- Au3InO6 (space group P-1): DFT (r2SCAN) computed band gap 1.19 eV
- CdRbCl2Br (space group P4/mmm): DFT (LDA) computed band gap 1.15 eV
- strontium nickel tungstate (space group I4/m), -2% strain applied along the [001] axis: HSEsol computed band gap 3.68 eV [experimental value: unstrained Sr2NiWO6 (I4/m): band gap 3.3 eV (powder, UV-vis diffuse reflectance)]
- tungsten trisulfide (space group Pm-3m): rSCAN computed band gap 0.00 eV
- Co2Nb (space group P63/mmc), under biaxial strain of -1.6% in the (0001) plane: HISS computed band gap 0.00 eV [experimental value: unstrained Co2Nb (MgCu2 type, Fd-3m): band gap 0 eV (a metal, no gap)]
- Mg2Hg4SSe5 (space group P3m1), -3% biaxial strain in the (0001) plane: DFT (PBEsol) computed band gap 0.00 eV
- C10H5ClF2P2OS (space group P-1): HSE06+D3(BJ) computed band gap 2.95 eV
- NaB6C (space group Amm2): rSCAN computed band gap 1.72 eV